{"compound": "SnGe7B24", "space_group": "Cm", "method": "HSE", "calculated Eg (with SOC) [eV]": 2.12, "crystal density [g/cm³]": 4.25, "signed distance to the hull of all other phases (positive above) [meV atom⁻¹]": 24}
{"compound": "K₂ZnMo₂O₈", "space_group": "P4̄, tetragonal", "system": "gap: G0W0", "method": "the Bethe-Salpeter equation (on r2SCAN's bands)", "S1 exciton binding energy (BSE) [eV]": 2.463, "energy separation from S1 to the first bright excitonic state [meV]": 504, "E(first non-dark singlet) − E(S1) [meV]": 0.000, "total oscillator strength f_tot of the first bright exciton [per nm³]": 0.25, "oscillator strength f of the lowest-energy bright exciton, maximized over light polarization [per nm³]": 0.7, "exciton singlet–triplet splitting [meV]": 451.4}
{"compound": "Ta₃O", "space_group": "R3̄c, rhombohedral", "method": "r²SCAN", "heat of formation [eV per atom]": -0.9}
{"compound": "BaSr₃In₆Ga₂Ge₁₅(112̄0) surface", "space_group": "R3, rhombohedral", "method": "r²SCAN", "remark": "perhaps lowered by a distortion", "γ_surf [J m-2]": 0.7}
{"compound": "Zn₃MoO₆", "space_group": "R3, rhombohedral", "method": "r2SCAN+U", "mean atomic volume [Å³ per atom]": 11}
{"compound": "Mn₂NH", "space_group": "R3̄m, rhombohedral", "method": "r²SCAN", "largest site-resolved magnetic moment [μ_B]": 3.11, "volume magnetization μ0M [T]": 0.00, "magnitude of the spin polarization at the Fermi level [%]": 0.00, "E(lowest non-FM order) − E(FM) [meV per magnetic atom]": -234}
{"compound": "Zr₃N₄", "space_group": "Fd3̄m, cubic", "method": "r2SCANh", "mean atomic volume [Å³ per atom]": 14, "measured": "Zr3N4 (I-43d): volume 10.94 Å³/atom (diffraction)"}
{"compound": "ZrNBr", "space_group": "R3̄m, rhombohedral", "method": "r²SCAN", "bulk modulus K [GPa]": 37}
{"compound": "MgGa2Te2Se2", "space_group": "R-3m", "method": "r2SCAN+rVV10", "net magnetic moment μ [Bohr magnetons per atom]": 0.0}
{"compound": "Si₇Se₁₂S₂", "space_group": "C2, monoclinic", "method": "HSE", "net magnetic moment μ [Bohr magnetons per atom]": 0.0}
{"compound": "TaVCo₂Si₂", "space_group": "Pmc2₁, orthorhombic", "method": "r²SCAN", "rigidity modulus [GPa]": 139, "modulus of elasticity [GPa]": 350}
{"compound": "Cs₂ZnAlAs₂I", "space_group": "I4̄m2, tetragonal", "system": "temperature: 300", "method": "Boltzmann equation in r2SCAN", "orientation-averaged phonon thermal conductivity at 300 K from r²SCAN Boltzmann transport calculations [W/m-K]": 1.50, "minimum principal component of κph(300 K) from the BTE at the r²SCAN level [W/m-K]": 0.67, "r2SCAN Boltzmann-transport lattice thermal conductivity anisotropy (highest/lowest direction) at 300 K": 2.88, "mean phonon Γ/ω (r2SCAN, 300 K) [%]": 2.2, "relative coherence contribution to the lattice thermal conductivity at 300 K (BTE, r2SCAN) [%]": 6.22}
{"compound": "GeSiC2", "space_group": "P3m1", "method": "DD-r2SCANH with spin-orbit coupling", "calculated bandgap energy [eV]": 3.4}
{"compound": "MnNi₂Al₃", "space_group": "P3̄m1, trigonal", "method": "r²SCAN", "calculated bandgap energy [eV]": 0.0}
{"compound": "Bi2GeS4", "space_group": "R-3m", "method": "r2SCAN+rVV10", "bulk modulus K [GPa]": 40}
{"compound": "CaTiO₂", "space_group": "P6₃/mmc, hexagonal", "method": "r2SCAN+U", "bulk modulus K [GPa]": 172}
{"compound": "InAl₅Sb₆", "space_group": "Cm, monoclinic", "method": "r2SCAN+rVV10", "bulk modulus K [GPa]": 52}
{"compound": "WB₂S₄", "space_group": "R3m, rhombohedral", "method": "HSE", "calculated smallest valence-to-conduction band separation at the same k-point [eV]": 2.68}
{"compound": "Ta3NbN4", "space_group": "P-6m2", "method": "r²SCAN", "crystal density [g/cm³]": 13.30, "signed distance to the hull of all other phases (positive above) [meV atom⁻¹]": 18, "cohesive energy per atom [eV per atom]": 7.49, "density of states at the Fermi energy [per eV per atom]": 0.03}
{"compound": "Cs6CdTl6Pb6", "space_group": "R-3", "method": "r²SCAN", "net magnetic moment μ [Bohr magnetons per atom]": 0.0}
{"compound": "KAl₂GeAs", "space_group": "P2/m, monoclinic", "method": "Boltzmann equation in r2SCAN+rVV10", "relative coherence contribution to the lattice thermal conductivity at 300 K (BTE, r2SCAN) [%]": 2.51, "r2SCAN+rVV10 anisotropy ratio (max/min) of the lattice thermal conductivity at 300 K": 2.9, "lattice thermal conductivity along the least conductive direction at 300 K (dispersion-corrected r2SCAN) [W/m-K]": 2.82, "r2SCAN+vdW average phonon linewidth-to-frequency ratio at 300 K [%]": 1.1, "orientation-averaged phonon thermal conductivity at 300 K from r²SCAN Boltzmann transport calculations [W/m-K]": 6.11}
{"compound": "Fe₂Al₃Te₂", "space_group": "P2/m, monoclinic", "method": "r²SCAN", "largest site-resolved magnetic moment [μ_B]": 2.30, "volume magnetization μ0M [T]": 0.00, "magnitude of the spin polarization at the Fermi level [%]": 0.00, "E(lowest non-FM order) − E(FM) [meV per magnetic atom]": -8}
{"compound": "PbBi2Si3O9(TeO3)", "space_group": "P213", "method": "r²SCAN", "heat of formation [eV per atom]": -2.1}
{"compound": "TaNb₅Ga₂", "space_group": "P4̄m2, tetragonal", "method": "GGA-PBEsol", "heat of formation [eV per atom]": -0.2}